Calculated properties

| Formula | Symmetry | System | Method | Remark | ω_max(Γ) [1/cm] | experimental value |
|---|---|---|---|---|---|---|
| NaAl2BiO6 | R3 | on the lattice of NaTi2BiO6 | r²SCAN | without LO-TO splitting | 636 | - |
| tetragonal TiAg2MgSe4 | I-4 | +2.25% shear deformation between [110] and [001] | PBEsol | without LO-TO splitting | 319 | - |
| tetragonal InAu2O4 | I4_1/a | - | PBEsol | without LO-TO splitting | 552 | - |
| monoclinic VTa2GeSi5 | C2 | - | PET-OMat-S (machine-learned potential) | without LO-TO splitting | 392 | - |
| hexagonal Ga2Co3Sr | P6/mmm | - | r²SCAN | doubtful; without LO-TO splitting | 277 | - |
| tetragonal MgGeN2 | I-42d | - | PBEsol | without LO-TO splitting | 736 | - |
| tetragonal Sn2Cu | I4/mcm | - | HSE06 | without LO-TO splitting | 137 | - |
| Ir2InCd | P4/mmm | - | MACE-MPA-0 (machine-learned potential) | without LO-TO splitting | 177 | - |
| monoclinic CuCrTe4 | P2/m | ε_biax = +3% in the (100) plane | MACE-MPA-0 (machine-learned potential) | without LO-TO splitting | 194 | - |
| rhombohedral B7P2As3Sb2 | R3m | - | PBEsol | without LO-TO splitting | 780 | - |
| rhombohedral Al2Ga5P3Sb4 | R3m | - | PET-OMAD-S+D3(BJ) (machine-learned potential) | without LO-TO splitting | 434 | - |
| B5PAsSb3 | R3m | +0.75% biaxial strain in the (10-10) plane | r²SCAN | without LO-TO splitting | 738 | - |
| cubic HgK2Se | Fm-3m | - | vdW-DF2 | without LO-TO splitting | 121 | - |
| L12 AgPt3 | Pm-3m | ε_biax = +1.6% in the (001) plane | PBEsol | without LO-TO splitting | 205 | - |
| hexagonal Pt6TaSi4 | P-6m2 | - | PET-OMat-S (machine-learned potential) | without LO-TO splitting | 453 | - |
| trigonal MnBaCs2Br6 | P-3m1 | same cell size and shape as Cs2SrMnBr6 | HSE06 | without LO-TO splitting | 189 | - |
| cubic Sn3C5 | P-43m | - | LDA | without LO-TO splitting | 719 | - |
| trigonal CV2 | P-3m1 | [0001] axis strained uniaxially by +3% | r²SCAN | without LO-TO splitting | 676 | - |
| monoclinic TiSiP2 | Pm | - | HSE06 | without LO-TO splitting | 527 | - |
| tetragonal GePtO4 | I4_1md | - | SevenNet-l3i5 (machine-learned potential) | without LO-TO splitting | 747 | - |
| monoclinic WZnO4 | - | [001] axis strained uniaxially by +1.2% | r²SCAN | without LO-TO splitting | 900 | unstrained WZnO4 (wolframite, monoclinic, P2/c): highest zone-centre phonon = 908 cm⁻¹ (powder, 300 K, Raman scattering) |
| hexagonal Ag5Zr | P-62m | - | PBEsol | without LO-TO splitting | 185 | - |
| Ag5BrI4 | I4/mmm | -2% biaxial strain in the (110) plane | r²SCAN | without LO-TO splitting | 132 | - |
| CoAu3 | P4/mmm | - | EAM (force field) | not the ground state; without LO-TO splitting | 204 | - |